According to PBE+SOC, CuZnO2 (P3m1) (remark: doubtful) has a mean density of states in a window of roughly ±0.4 eV centred on EF of 0.704 states/eV per atom.
At the rVV10 level, a 2D slab of dithallium oxide (R-3m) (2 layers) shows a conduction-band effective mass of 0.15 m0.
At the PBE0@PBE level, the BAl2P2As (1 0 0) surface (Imm2) (3.7 Å film) shows a calculated bandgap energy of 3.4 eV.
At the DFT (PBEsol) level, BaSrZrSnO6 (F-43m) shows an atomic volume of 14 Å³/atom.
At the PET-OMAD-S (machine-learned potential) level, Zn8SeS3Te4 (I-4m2) shows a GH of 27.63 GPa, a Young's modulus (Voigt–Reuss–Hill average) of 71.56 GPa, a highest Γ-point phonon frequency of the simulation cell of 274.3 cm-1, a mixing enthalpy with respect to P-4m2 Zn2SeTe and P-4m2 Zn2STe of 1.520 meV atom⁻¹, a Poisson's ratio (Hill) of 0.295 and a vL (polycrystal) of 4.247 km/s.
According to DFT (PBEsol), the (100) surface of HfTiN (Cmmm) (10.4 Å film) has a surface energy of 2.3 J/m².
At the DFT (PBE) level, La4Mg3Zn (Im-3m) shows a ΔEf of -0.1 eV per atom.
According to MACE-MPA-0+D3(BJ) (machine-learned potential), the GeSiN2O (0 0 1) surface (P2_1) (19.2 Å film) has a surface energy of 1.6 J/m².
At the DFT (LDA) level, a 2D slab of ScSbSe2Te (R3m) (1 layer) shows a calculated bandgap energy of 0.5 eV.
At the DFT (LDA) level, the wurtzite boron monophosphide (10-10) surface (P6_3mc) (13.9 Å film) (remark: doubtful: it includes the strain energy of another functional's geometry) shows a surface energy of 1.7 J/m².
According to PW91, TaWC2 (P4/mmm) (remark: doubtful: it includes the strain energy of another functional's geometry) has a mixing enthalpy with respect to Fm-3m TaC and Fm-3m WC of -3.685 meV atom⁻¹.
According to SCAN, silver orthothioarsenite (R3c) (remark: doubtful: it includes the strain energy of another functional's geometry) has a ΔEf of -0.2 eV per atom. In experiments on it, the formation enthalpy is -111 kJ/mol (by high-temperature calorimetry).